Simulation summary

| Formula | Symmetry | Case | Functional | Remark | Result | observed |
|---|---|---|---|---|---|---|
| Li-Cd-Ga compound LiCdGa₂ | P2/m | - | r²SCAN | - | energy of formation -0.11 eV per atom | - |
| MgZnHgTe3 | Imm2 | - | PBE0@PBE | - | calculated smallest direct gap 2.122 eV | - |
| ZnGeN2 | R3m | +1.6% biaxial strain in the (0001) plane, other dimensions held | GGA-PBEsol | without LO-TO splitting | top optical phonon 748 cm⁻¹ | unstrained ZnGeN2 (Pna21): highest zone-centre phonon = 785.9 cm⁻¹ (single crystal, polarized micro-Raman) |
| YScTa2O8 | C2 | - | GGA-PBE | - | volume 11.9 Å³ per atom | - |
| sodium gallium fluoride Na₃GaF₆ | Fm3̄m | - | GW (G₀W₀@PBEsol) | - | calculated smallest direct gap 9.744 eV | - |
| Al₂NP | P3m1 | - | DFT-LDA | without LO-TO splitting | top optical phonon 657 cm⁻¹ | - |
| bismuth chloride BiCl₃ | Pm3̄m | (001) plane strained biaxially by -1% | GGA-PBEsol | doubtful: the k-mesh, or the interpolation on it, may be too coarse | mean electronic relative permittivity 5.103; long-wavelength refractive index (mean over directions) 2.259 | - |
| Co2PtCuAl2 | P-4m2 | - | EAM (force field) | doubtful: it relaxed to a cell whose proportions differ from the given one's by over 8% | bulk modulus 106 GPa | - |
| Sn2S3Se | P3m1 | - | GGA-PBE | doubtful: it includes the strain energy of another functional's geometry | energy of formation -0.30 eV per atom | - |
| lead tin oxide Pb₂SnO₃ | P2₁/m | -3.6% [100] uniaxial strain | HSE06@PBE | - | calculated band gap 0.91 eV | - |
| rubidium niobium oxide Rb₃NbO₈ | I4̄2m | - | SevenNet-l3i5 (machine-learned potential) | - | volume 17.9 Å³ per atom | - |
| 10H-ZnS | - | -1% [112̄0] uniaxial strain | GGA-PBEsol | - | volume 19.2 Å³ per atom | unstrained ZnS (10-layer polytype, P63mc): volume = 19.76 Å³/atom (diffraction) |
| CsCdBr3 | P63/mmc | - | GGA-PBEsol | doubtful | hole mass (harmonic mean over directions) 0.928 m_e | - |
| ordered Cd₀.₅Zn₀.₅F₂ | - | sheet, uniaxial ε = +1.2% along the shortest lattice translation | PW91 | - | mean electron mass 0.56 electron masses | - |
| Zr4Al2CN | P-3m1 | -3% uniaxial strain along [11-20] | PET-OMat-S (machine-learned potential) | - | volume 16.7 Å³ per atom | - |
| ordered Ge₀.₇₅Si₀.₂₅O₂ | P2/m | (100) plane strained biaxially by +1% | r²SCAN | - | lattice constant a 4.309 Å; lattice constant b 2.855 Å; lattice constant c 8.815 Å; density 5.726 g/cm³; mean distance to the nearest neighbour 1.843 Å; shortest distance from Si to its first shell of neighbours 1.788 Å | - |
| AuIn | Pm-3m | - | GGA-PBE | - | density of states within about 0.2 eV of the Fermi level 0.424 states/eV per atom; energy relative to the P4/mmm structure 14.25 meV/atom | - |
| bismuth vanadium sulfide BiVS₄ | P6̄m2 | FM spin arrangement | PBE+D3(BJ) | - | volume 20.0 Å³ per atom | - |
| Ti-Mo-Ru compound TiMoRu₂ | P4/mmm | - | AM05 | doubtful: it includes the strain energy of another functional's geometry | energy of formation -0.26 eV per atom | - |
| barium zirconium niobium oxide Ba₂ZrNbO₆ | P4/mmm | +1% [100] uniaxial strain | GGA-PBE | - | lattice constant c 8.343 Å; density 6.295 g/cm³; mean distance to the nearest neighbour 2.243 Å; shortest distance from O to its first shell of neighbours 2.036 Å; longest distance from O to its first shell of neighbours 2.136 Å; mean transverse strain -0.231 % | - |
| ordered W₀.₂₅Mo₀.₇₅Te₂ | Imm2 | - | LAK | doubtful | hole mass (harmonic mean over directions) 0.626 m_e | - |
| rock-salt CaS | Fm-3m | at 0.5 GPa | HSE06+D3(BJ) | - | calculated smallest direct gap 4.346 eV | CaS (NaCl structure, Fm-3m) at ambient pressure: smallest direct gap = 5.34 eV (2 K, at X) |
| ordered Sn₀.₅Ge₀.₅Se | Pmn2₁ | - | SCAN | - | mean electron mass 0.22 electron masses | - |
| orthorhombic tridymite (SiO₂) | C222₁ | -0.5% [100] uniaxial strain | r²SCAN | - | mean electron mass 0.55 electron masses | SiO2 (amorphous): electron mass = 0.5 m_e (film, tunnelling effective mass, thermally grown thin oxide, Fowler-Nordheim tunnelling) |
| Sc6GaN7 | Immm | +0.5% biaxial strain in the (001) plane | GGA-PBEsol | - | volume 11.1 Å³ per atom | - |
| MgCuSe2 | P3m1 | - | PW91 | - | calculated band gap 0.00 eV | - |
| ZrGe₂O₆ | C222 | - | MACE-MPA-0 (machine-learned potential) | - | volume 19.9 Å³ per atom | - |
| lanthanum iron aluminum oxide La₃FeAl₂O₉ | P4/mmm | - | GGA-PBE | doubtful: the k-mesh, or the interpolation on it, may be too coarse | spin polarisation near the Fermi level -57.93 %; largest spin moment on one atom 2.119 μB | - |
| magnesium sulfide MgS | R3m | - | PET-OMAD-S (machine-learned potential) | - | volume 22.5 Å³ per atom | MgS (Fm-3m): volume = 17.61 Å³/atom (diffraction) |
| NaBi | P4/mmm | - | LDA+SOC | doubtful: it includes the strain energy of another functional's geometry | energy of formation -0.35 eV per atom | formation enthalpy = -63.5 kJ/mol (powder) |
| CrNbCN | R3m | - | PET-OMat-S (machine-learned potential) | - | shear modulus (Hill average) 70.40 GPa; Young's modulus (Hill average) 193.5 GPa; elastic constant C11 460.6 GPa; elastic constant C12 188.1 GPa; elastic constant C13 166.2 GPa; elastic constant C33 363.4 GPa | - |
| RuCo2Ni2Si10 | I4mm | at 4 GPa | GGA-PBEsol | - | density of states within about 0.4 eV of the Fermi level 0.278 states/eV per atom | - |